revPBE gives Ni3(BO3)2 kotoite a static permittivity of 10.5. revPBE+D3 gives Sc3CrO6 (R-3, No. 148) (remark: without LO-TO splitting) a top optical phonon of 681 cm-1. Measurements on NdScO3 (Pnma) find a refractive index of 2.15 (film, ellipsometry at 400 nm). r²SCAN0 gives NdScO3 (Pnma) (remark: of the electrons alone, at long wavelengths) a refractive index of 2.01 and a birefringence of 0.0440. Experimentally, BaCrO4 (Pnma) has a band gap of 2.6 eV. B3LYP predicts that barite-type BaCrO4 (geometry optimized with r2SCAN) has a computed least direct gap of 4.72 eV. r²SCAN+D4 predicts that EuOs4Sb12 (Im-3, No. 204) has a spin moment of Eu of 6.86 μB and a spin moment of Os of 0.14 μB. In the lab, Y2SiO5 (C2/c) shows a = 14.406, b = 6.728, c = 10.421 Å (diffraction, on the paper's own axes). r²SCANh gives X2-Y2SiO5 a lattice constant a of 14.407 Å, a lattice constant b of 6.726 Å, a lattice constant c of 10.410 Å and a cell angle β of 122.22 degrees. BLYP gives Pr3Ga3Ge2O10S3 (P-62c, No. 190) an energy of formation of -2.15 eV/atom. When CsPbI3 (Pnma) is measured, the formation enthalpy is -538.9 kJ/mol, or -1.117 eV/atom (solution calorimetry in DMSO). DFT-PBEsol gives δ-CsPbI3 (Pnma, No. 62) an energy of formation of -1.02 eV/atom. Experimentally, SiC (F-43m) has a bulk modulus of 220 GPa (β). r²SCAN+rVV10 gives zinc-blende SiC a bulk modulus of 229 GPa. PBE+D3 gives corundum-type Mg4Ta2O9 (P-3c1) (remark: of the electrons alone, at long wavelengths) a refractive index of 1.95 and a birefringence of 0.0215. DFT-PBEsol gives LaNi12B6 (Cmc21, No. 36) a spin moment of Ni of 0.00 μB. Experimentally, Rh2VSn (I4/mmm) has a = 4.062, c = 7.291 Å (tetragonally distorted Heusler). BEEF-vdW predicts that Rh2VSn (I4/mmm, No. 139) has a lattice constant a of 4.113 Å and a lattice constant c of 7.387 Å. r²SCAN+D4 predicts that Sb5O7I (P21/c, No. 14) has an energy of formation of -1.33 eV/atom. Experiment gives Cs2ZnGe3S8 (P21/c) a volume of 27.55 Å³/atom (293 K, diffraction). DFT-PBEsol gives Cs2ZnGe3S8 (P21/c, No. 14) a volume of 27.8 Å³/atom. rVV10 gives EuCdGeS4 (Ama2, No. 40) an energy of formation of -1.01 eV/atom. revPBE+D3 gives wakefieldite (CeVO4) a spin moment of Ce of 0.72 μB.